DD-PBE0 gives K5CuO2Te [P4/mmm] a calculated min. direct gap of 3.687 eV.
r2SCAN0 gives C5H13N3O3 [P-1] (biaxially strained by -2% in the (001) plane) a calculated min. direct gap of 6.828 eV.
r²SCAN predicts that MgCu2SiSe4 [I-42m] has a calculated min. direct gap of 1.244 eV.
HSE predicts that NaAu3HfTe4 [P-43m] has a calculated min. direct gap of 1.653 eV.
HSE gives HgCd3Se2Te2 [R3m] (biaxially strained by -2% in the (10-10) plane) a calculated min. direct gap of 0.606 eV, a strain-induced change in total energy of 5.836 meV per atom and a mean biaxial stress (tension positive) of -1.381 GPa.
WC predicts that HgCd5Se3Te3 [Pm] (remark: doubtful: the gap is so narrow that the bands may be crossed or inverted) has a calculated min. direct gap of 0.035 eV.
Experimentally, unstrained Cu2ZnSnSe4 (I-4) has a band gap of 1.0 eV. HSE gives kesterite Cu2ZnSnSe4 [I-4] (+3% shear strain between [100] and [001]) a calculated min. direct gap of 0.743 eV.
HSE predicts that Bi2WO6 [C2/m] (-1% biaxial strain in the (100) plane) has a calculated min. direct gap of 3.214 eV.